Calculated properties

[PET-OMAD-S (machine-learned potential)] wurtzite gallium mononitride, (10-10) slab, 5.5 Å film: surface energy = 1.58 J/m²
[HSE06@PBE] monoclinic Al3GaO6 (Cm), neutral V_O defect (site 2 of 6), 30-atom cell: computed widest gap near the Fermi level = 4.152 eV, computed gap between filled and empty levels = 4.152 eV [lab value: Al3GaO6 (alloy, R-3c): band gap 7.88 eV (film, XPS energy-loss onset)]
[SevenNet-l3i5+D3(BJ) (machine-learned potential)] tetragonal Na2HF (P4/mmm), (110) slab, 9.4 Å film: surface energy = 0.40 J/m²
[PBE] rhombohedral MnS (manganous sulfide) (R-3m): lattice constant a = 3.641 Å, lattice constant c = 8.831 Å
[SCAN] rhombohedral GaInSeTe (R3m), two-dimensional (2D) nanosheet, 2 layers (remark: doubtful): ionization potential = 4.88 eV
[r²SCAN+rVV10] trigonal WTaS2Se2 (P3m1), neutral V_Se defect (next to 3 Ta), 24-atom cell, from the pure elements: defect formation energy = 2.42 eV
[revPBE] Hf3ZrO8 (P-4m2), Ta substituting for Zr, 1 in 4 (remark: doubtful: it includes the strain energy of another functional's geometry): substitution energy = 3.35 eV
[PBEsol] cubic SnTe2 (tin ditelluride) (Pa-3), (001) slab, 14.9 Å film: surface energy = 0.14 J/m²
[PBEsol] roquesite (copper indium disulfide), Si_In defect, 25% Si: lattice constant a = 5.416 Å, lattice constant c = 11.06 Å, mean distance from the doped site to its 4 nearest neighbours = 2.213 Å, change in volume per atom = -2.553 %
[PBE] bct elemental tin (I4/mmm), (100) slab, 10.9 Å film: work function = 4.01 eV [lab value: Sn (I41/amd): work function 4.4 eV ((100) face)]
[PBE] hexagonal VGaC2 (P6_3mc), (10-10) slab, 5.7 Å film: electron affinity = 4.65 eV
[PBEsol] orthorhombic TaCuS3 (Pnma), W_Ta defect, 1 in 8: substitution energy = 1.76 eV
[LDA] tetragonal ZnMgF4 (P-42_1m), (100) slab, 7.1 Å film: electron affinity = 4.95 eV
[PBE] HfW5N6 (P-31m), (10-10) surface, 4.3 Å film: work function = 4.41 eV
[PBEsol] cubic SrF2 (Fm-3m), (111) surface, 6.7 Å film: computed band gap = 6.42 eV
[PBE] β-NaFeO2-type magnesium silicon nitride: lattice constant a = 5.321 Å, lattice constant b = 6.506 Å, lattice constant c = 5.038 Å, density = 3.063 g/cm³, mean distance to the nearest neighbour = 1.840 Å, shortest distance between two atoms = 1.752 Å [lab value: a = 5.282, b = 6.459, c = 4.986 Å (293 K, powder XRD, on the paper's own axes), density 3.12 g/cm³ (X-ray density, X-ray powder diffraction)]